Simulation summary

monoclinic CaCuP₂O₇ [P2₁/c] by BLYP -> lattice parameter a 5.359 Å, b 8.231 Å, lattice constant c 13.623 Å, beta 110.61 °
rock-salt KCl [Fm3̄m] by HSEsol -> lattice parameter a 6.240 Å; vs experiment: a = 6.292 Å (298 K)
orthorhombic Bi₆Cu₃S₁₀I [Pnma] by DFT (r2SCAN) -> lattice parameter a 17.609 Å, lattice constant c 27.484 Å; vs experiment: a = 17.476, b = 4.008, c = 27.391 Å (296 K, diffraction, on the paper's own axes)
chalcopyrite AgAlS₂ by MS2 -> lattice parameter a 5.715 Å, lattice constant c 10.342 Å; vs experiment: a = 5.707, c = 10.28 Å (chalcopyrite, 298 K)